Calculations on SmBiPo (space group P4/nmm) with the Hubbard-I limit (on PBEsol, with multiplets scaled to measurement) yield a height of the empty 4f level above the Fermi level of 0.82 eV and a valence of the lanthanide in the Hubbard-I limit of 3.